Calculated properties

When monoclinic Al8Cu3Rh (C2, no. 5) ((001) plane strained biaxially by -1.2%) is calculated with LDA, the a is 7.507 Å, the lattice parameter b is 5.901 Å, the length of lattice vector c is 7.908 Å, the volumetric mass density is 4.943 g/cc, the mean nearest-neighbor separation is 2.459 Å and the shortest center-to-vertex distance in the Al coordination polyhedron is 2.495 Å.
In experiments on ZrTe5 (Cmcm), a = 3.987, b = 14.53, c = 13.724 Å (on the paper's own axes). In experiments on unstrained ZrTe5 (Cmcm), the density is 6.102 g/cm³ (X-ray lattice constants). We ran PBE+D3(BJ) on orthorhombic ZrTe5 (zirconium pentatelluride) (Cmcm, no. 63) (+1% [100] uniaxial strain) and found that its a is 4.012 Å, its lattice parameter b is 14.29 Å, its length of lattice vector c is 13.52 Å, its volumetric mass density is 6.246 g/cc, its mean nearest-neighbor separation is 2.900 Å and its shortest center-to-vertex distance in the Te coordination polyhedron is 2.794 Å.
We ran r²SCAN on orthorhombic Zn2Cd3Mg3O8 (Pmm2, no. 25) ((001) plane strained biaxially by -3%) and found that its a is 3.011 Å, its lattice parameter b is 8.614 Å, its length of lattice vector c is 6.515 Å, its volumetric mass density is 6.574 g/cc, its mean nearest-neighbor separation is 2.093 Å and its shortest center-to-vertex distance in the Mg coordination polyhedron is 2.057 Å.
When orthorhombic In2TaScAs2 (F222, no. 22) ((001) plane strained biaxially by +1.5%) is calculated with PBEsol, the a is 5.399 Å, the lattice parameter b is 9.255 Å, the length of lattice vector c is 9.269 Å, the volumetric mass density is 8.682 g/cc, the mean nearest-neighbor separation is 2.789 Å and the shortest center-to-vertex distance in the As coordination polyhedron is 2.790 Å.
We ran PBE on Tm2VIr5C2 (P4/mbm) and found that its a is 9.274 Å and its length of lattice vector c is 3.295 Å.
We ran PBE on rhombohedral Sn3MoS8 (R-3m, no. 166) ((11-20) plane strained biaxially by -3.6%) and found that its a is 7.343 Å, its length of lattice vector c is 17.17 Å, its volumetric mass density is 4.272 g/cc, its mean nearest-neighbor separation is 2.495 Å, its shortest center-to-vertex distance in the Mo coordination polyhedron is 2.428 Å and its maximum distance from Mo to its first-shell neighbors is 2.446 Å.
When monoclinic Ta2ZrHf3N6 (C2, no. 5) is calculated with PBE, the a is 9.282 Å, the lattice parameter b is 5.358 Å, the length of lattice vector c is 6.309 Å, the volumetric mass density is 13.02 g/cc, the mean nearest-neighbor separation is 2.228 Å and the lattice angle β of the conventional cell is 119.3 degrees.
When orthorhombic SnPbAu4P4 (Amm2, no. 38) ((001) plane strained biaxially by -2.25%) is calculated with PBE, the a is 11.06 Å, the lattice parameter b is 3.209 Å, the length of lattice vector c is 11.66 Å, the volumetric mass density is 9.932 g/cc, the mean nearest-neighbor separation is 2.394 Å and the shortest center-to-vertex distance in the Pb coordination polyhedron is 2.932 Å.
We ran PBEsol on tetragonal Ni6SbTe2 (I4mm, no. 107) and found that its a is 3.763 Å, its length of lattice vector c is 18.84 Å, its volumetric mass density is 9.078 g/cc and its mean nearest-neighbor separation is 2.521 Å.
When Sr2HfSnS6 (P4/mmm) (at 2.5 GPa) is calculated with PBEsol, the a is 6.885 Å, the length of lattice vector c is 4.896 Å, the volumetric mass density is 4.756 g/cc, the mean nearest-neighbor separation is 2.637 Å and the mean bond length between the S site and its 2 nearest neighbours is 2.439 Å.
In experiments on ZrO2 (Fm-3m), a = 5.07 Å (fluorite) and the density is 5.9 g/cm³ (cubic, stabilised with CaO). We ran PBE on cubic zirconium(IV) oxide and found that its a is 5.112 Å, its volumetric mass density is 6.127 g/cc and its mean nearest-neighbor separation is 2.213 Å.
We ran PBE on orthorhombic MnYGe3 (Cmmm, no. 65) and found that its a is 4.136 Å, its lattice parameter b is 22.41 Å and its length of lattice vector c is 4.146 Å.
When orthorhombic Mn13NdHo2B2 (C222, no. 21) is calculated with PBE, the a is 5.115 Å, the lattice parameter b is 8.981 Å and the length of lattice vector c is 10.87 Å.
We ran r²SCAN on Ga2TeS (Fmmm) (at 4.5 GPa) and found that its a is 6.319 Å, its lattice parameter b is 10.55 Å, its length of lattice vector c is 10.83 Å, its volumetric mass density is 5.505 g/cc, its mean nearest-neighbor separation is 2.585 Å and its shortest center-to-vertex distance in the S coordination polyhedron is 2.290 Å.
When orthorhombic BaSrTi2O6 (BST 50/50) (Imm2, no. 44) ((010) plane strained biaxially by +2.4%) is calculated with PBE, the a is 5.830 Å, the lattice parameter b is 7.801 Å, the length of lattice vector c is 5.870 Å, the volumetric mass density is 5.184 g/cc, the mean nearest-neighbor separation is 2.042 Å and the shortest center-to-vertex distance in the Ba coordination polyhedron is 2.772 Å.
When trigonal PbSiGe2 (P3m1, no. 156) is calculated with PBEsol, the a is 4.170 Å, the length of lattice vector c is 6.921 Å, the volumetric mass density is 6.062 g/cc, the mean nearest-neighbor separation is 2.492 Å, the shortest center-to-vertex distance in the Ge coordination polyhedron is 2.413 Å and the maximum distance from Ge to its first-shell neighbors is 2.724 Å.
When Sn4S5SeTe2 (Cm) (+1.5% biaxial strain in the (010) plane) is calculated with PBEsol, the a is 13.43 Å, the lattice parameter b is 7.276 Å, the length of lattice vector c is 7.936 Å, the volumetric mass density is 5.100 g/cc, the mean nearest-neighbor separation is 2.646 Å and the shortest center-to-vertex distance in the Se coordination polyhedron is 2.684 Å.
When rhombohedral AlGaIn2O6 (R3, no. 146) (+2% [0001] uniaxial strain) is calculated with PBE, the a is 5.246 Å, the length of lattice vector c is 14.07 Å, the volumetric mass density is 6.273 g/cc, the mean nearest-neighbor separation is 1.978 Å, the shortest center-to-vertex distance in the O coordination polyhedron is 1.907 Å and the maximum distance from O to its first-shell neighbors is 2.289 Å.
Experiment gives unstrained CdF2 (Fm-3m) a = 5.384 Å (before shock compression) and a density of 6.33 g/cm³ (298 K). When cubic cadmium difluoride ((111) plane strained biaxially by -1%) is calculated with PBE, the a is 5.482 Å, the volumetric mass density is 6.066 g/cc, the mean nearest-neighbor separation is 2.363 Å, the shortest center-to-vertex distance in the Cd coordination polyhedron is 2.363 Å, the maximum distance from Cd to its first-shell neighbors is 2.406 Å and the perpendicular strain ε⊥ along the (111) normal is 1.472 %.
When orthorhombic Ni7PtCo2Fe2 (Pmm2, no. 25) ((001) plane strained biaxially by +1.5%) is calculated with PBE, the a is 3.624 Å, the lattice parameter b is 3.681 Å, the length of lattice vector c is 10.43 Å, the volumetric mass density is 9.977 g/cc, the mean nearest-neighbor separation is 2.490 Å and the shortest center-to-vertex distance in the Co coordination polyhedron is 2.465 Å.
As measured, Ta3S2 (Aem2) has a = 7.478, b = 17.222, c = 5.605 Å (diffraction, on the paper's own axes). When orthorhombic Ta3S2 (Aem2, no. 39) is calculated with PBE, the a is 7.525 Å, the lattice parameter b is 17.39 Å, the length of lattice vector c is 5.648 Å, the volumetric mass density is 10.91 g/cc and the mean nearest-neighbor separation is 2.489 Å.
When orthorhombic In4Fe2Pr5 (Pbam, no. 55) is calculated with PBE, the a is 8.193 Å, the lattice parameter b is 18.69 Å and the length of lattice vector c is 3.798 Å.
We ran r²SCAN on tetragonal Zn3CaO4 (I-42m, no. 121) and found that its a is 4.787 Å, its length of lattice vector c is 9.114 Å, its volumetric mass density is 4.775 g/cc, its mean nearest-neighbor separation is 2.010 Å, its shortest center-to-vertex distance in the Zn coordination polyhedron is 1.974 Å and its maximum distance from Zn to its first-shell neighbors is 1.992 Å.
We ran rev-vdW-DF2 on trigonal ordered WSe1.5Te0.5 (P3m1, no. 156) and found that its a is 3.359 Å, its length of lattice vector c is 13.35 Å, its volumetric mass density is 9.322 g/cc, its mean nearest-neighbor separation is 2.581 Å, its shortest center-to-vertex distance in the W coordination polyhedron is 2.549 Å and its maximum distance from W to its first-shell neighbors is 2.719 Å.